DFT results

Ca3Ni2Sn4 (space group C2/m), Ga substituting for Sn (9-fold site), 1 in 16 / DFT-r2SCAN / DOS within ~0.4 eV of E_F: 0.487 states/eV per atom
MgZn₅S₅Se (space group P3m1, no. 156), P on the Se site (P_Se), 1-in-4 replacement / MACE-MPA-0 (machine-learned potential) / substitution energy E_sub: 1.3 eV
CuO (space group I4/m) / DFT-r2SCAN / mean atomic volume: 11 Å3/atom [lab value: CuO (C2/c): volume = 10.13 Å³/atom (diffraction)]
AgPd₇Al (space group Imm2, no. 44) / MACE-MPA-0 (machine-learned potential) / incompressibility: 141 GPa